{"formula": "VPdIr₂Pt₂", "sg": "Cm", "case": "2 + 2 superlattice", "xc": "MACE-MPA-0 (machine-learned potential)", "cell volume per atom [Å3/atom]": 14.7}
{"formula": "FrCdAs", "sg": "P-6m2", "xc": "GGA-PBEsol", "cell volume per atom [Å3/atom]": 34.9}
{"formula": "LiLaCu₂P₂", "sg": "P-3m1", "xc": "r²SCAN", "cell volume per atom [Å3/atom]": 16.2}
{"formula": "FePtNiCu", "sg": "I-4m2", "xc": "EAM (force field)", "cell volume per atom [Å3/atom]": 11.8}
{"formula": "ordered ZrTaPt₂Si₀.₅Ge₁.₅", "sg": "Pm", "case": "1 + 1 superlattice", "xc": "GGA-PBEsol", "cell volume per atom [Å3/atom]": 16.0}
{"formula": "IrPtSi₂", "sg": "P2₁/c", "case": "2 + 2 superlattice", "xc": "GGA-PBEsol", "cell volume per atom [Å3/atom]": 14.5}
{"formula": "Cr₄CoRh", "sg": "Pmma", "case": "2 + 2 superlattice", "xc": "PET-OMat-S (machine-learned potential)", "cell volume per atom [Å3/atom]": 12.0}
{"formula": "wurtzite-derived zinc antimony nitride", "sg": "Cmc2₁", "xc": "PET-OMat-S (machine-learned potential)", "cell volume per atom [Å3/atom]": 13.4}
{"formula": "Y₄PdPtAl₂", "sg": "Pmm2", "case": "1 + 1 superlattice", "xc": "GGA-PBEsol", "cell volume per atom [Å3/atom]": 22.7}
{"formula": "A-type lutetium oxide", "xc": "r²SCAN", "cell volume per atom [Å3/atom]": 12.7, "measured": "Lu2O3 (I213): volume 14.02 Å³/atom (diffraction)"}
{"formula": "Pt₂Mg₃Ag₃", "sg": "R-3m", "case": "1 + 1 superlattice", "xc": "TM", "cell volume per atom [Å3/atom]": 16.4}
{"formula": "Na2SrSeS", "sg": "P3m1", "case": "3 + 3 superlattice", "xc": "GGA-PBEsol", "cell volume per atom [Å3/atom]": 25.6}
{"formula": "TmPtSb", "sg": "F-43m", "xc": "GGA-PBEsol", "cell volume per atom [Å3/atom]": 23.1}
{"formula": "PtPdNiGa", "sg": "Pmmm", "xc": "HSE", "cell volume per atom [Å3/atom]": 14.0}
{"formula": "Hf2ZrGeN4O2", "sg": "P4mm", "case": "1 + 1 superlattice", "xc": "HSE", "cell volume per atom [Å3/atom]": 16.2}
{"formula": "VCoSiGe", "sg": "P21/m", "case": "2 + 2 superlattice", "xc": "PET-OMat-S (machine-learned potential)", "cell volume per atom [Å3/atom]": 13.1}
{"formula": "SrMgCoGa2", "sg": "P4/mmm", "xc": "r²SCAN", "remark": "doubtful", "cell volume per atom [Å3/atom]": 20.7}
{"formula": "NbMoS₄", "sg": "R3m", "case": "2 + 2 superlattice", "xc": "HSE06+D3(BJ)", "cell volume per atom [Å3/atom]": 17.2}
{"formula": "Hf2Zr2S7Te", "sg": "Cm", "xc": "r2SCAN+D3(BJ)", "cell volume per atom [Å3/atom]": 23.7}
{"formula": "LaPt₄", "sg": "I4/mmm", "xc": "LDA+SOC", "cell volume per atom [Å3/atom]": 18.2}
{"formula": "ScInTe₂", "sg": "P-6m2", "case": "2 + 2 superlattice", "xc": "GGA-PBEsol", "cell volume per atom [Å3/atom]": 29.2}
{"formula": "Ca₂SnPbAsP", "sg": "Pm", "case": "2 + 2 superlattice", "xc": "PET-OMAD-S (machine-learned potential)", "cell volume per atom [Å3/atom]": 26.6}
{"formula": "YGaGe", "sg": "P2/c", "case": "2 + 2 superlattice", "xc": "PET-OMAD-S (machine-learned potential)", "cell volume per atom [Å3/atom]": 21.1}
{"formula": "PtNi₄", "sg": "I4/m", "xc": "MS-B86bl", "cell volume per atom [Å3/atom]": 11.5}